Simulation summary

## ScSbIn<sub>2</sub>O<sub>6</sub> in R3, rhombohedral, periodic 2/2 multilayer
HSE06 results
atomic volume: 13.1 Å3/atom

## Ba<sub>2</sub>H<sub>2</sub>O<sub>2</sub>BrCl in P3m1, trigonal, periodic 1/1 multilayer
optPBE-vdW results
atomic volume: 23.2 Å3/atom

## ZnAsP in I2<sub>1</sub>2<sub>1</sub>2<sub>1</sub>, orthorhombic
PET-OMAD-S (machine-learned potential) results
atomic volume: 19.3 Å3/atom

## Hf<sub>3</sub>Pt<sub>2</sub>Ni in P2<sub>1</sub>/m, monoclinic
r2SCAN+rVV10 results
atomic volume: 17.6 Å3/atom

## Au<sub>3</sub>GaTe<sub>2</sub>Se<sub>2</sub> in Fmm2, orthorhombic, periodic 1/1 multilayer
PET-OMat-S (machine-learned potential) results
atomic volume: 28.2 Å3/atom

## PtWSe<sub>4</sub> in R-3m, rhombohedral, periodic 2/2 multilayer
r2SCAN+rVV10 results
atomic volume: 22.1 Å3/atom

## ZrScCu<sub>4</sub>Ag<sub>6</sub> in Pmn2<sub>1</sub>, orthorhombic, periodic 2/2 multilayer
PBEsol results
atomic volume: 15.8 Å3/atom

## PtCo4 in I4/m
MACE-MPA-0 (machine-learned potential) results
atomic volume: 12.0 Å3/atom

## Ag<sub>4</sub>SiGeS<sub>2</sub>Te<sub>4</sub> in Cm, monoclinic, periodic 1/1 multilayer
PBEsol results
atomic volume: 26.4 Å3/atom

## Zn<sub>2</sub>SeS in P4/nmm, tetragonal, periodic 2/2 multilayer
HSE06 results
atomic volume: 17.7 Å3/atom

## chalcopyrite magnesium silicon arsenide in I-42d, tetragonal
r²SCAN results
atomic volume: 23.4 Å3/atom

## AuAg2S2 in I4/mmm
r²SCAN results
atomic volume: 20.7 Å3/atom

## HgGeBi<sub>2</sub> in I-42d, tetragonal
SevenNet-l3i5 (machine-learned potential) results
atomic volume: 37.0 Å3/atom

## YBiO<sub>4</sub> in C2/c, monoclinic
r²SCAN results
atomic volume: 13.2 Å3/atom

## LiCu<sub>3</sub> in I4/mmm, tetragonal
MACE-MPA-0 (machine-learned potential) results
atomic volume: 12.2 Å3/atom

## wurtzite cadmium telluride in P6<sub>3</sub>mc, hexagonal
SCAN results
atomic volume: 34.5 Å3/atom
observed: CdTe (F-43m): volume 34.01 Å³/atom (diffraction)

## Pd<sub>2</sub>In<sub>3</sub> in P-3m1, trigonal
r²SCAN results
atomic volume: 20.0 Å3/atom

## TiNbPt<sub>2</sub>Si<sub>2</sub> in P2<sub>1</sub>/c, monoclinic, periodic 2/2 multilayer
PBEsol results
atomic volume: 14.8 Å3/atom

## Nb<sub>2</sub>CoIrSi<sub>2</sub> in P-4m2, tetragonal, periodic 1/1 multilayer
HSE06 results
atomic volume: 15.7 Å3/atom

## TaTiSi in P4/nbm, tetragonal, periodic 2/2 multilayer
r²SCAN results
atomic volume: 15.7 Å3/atom

## CdHgOTe in I2<sub>1</sub>2<sub>1</sub>2<sub>1</sub>, orthorhombic, periodic 1/1 multilayer
SevenNet-l3i5 (machine-learned potential) results
remark: doubtful: it relaxed to a cell whose proportions differ from the given one's by over 8%
atomic volume: 25.2 Å3/atom

## galena (PbS) in Fm-3m
PBEsol results
atomic volume: 25.7 Å3/atom
observed: volume 25.86 Å³/atom (120 K, diffraction)

## MnFeNi<sub>4</sub>Si<sub>2</sub> in P4/mmm, tetragonal
MACE-MPA-0 (machine-learned potential) results
atomic volume: 11.2 Å3/atom

## Cr<sub>4</sub>Mn<sub>6</sub>AlIn in P4/mmm, tetragonal, periodic 1/1 multilayer
MACE-MPA-0 (machine-learned potential) results
atomic volume: 12.6 Å3/atom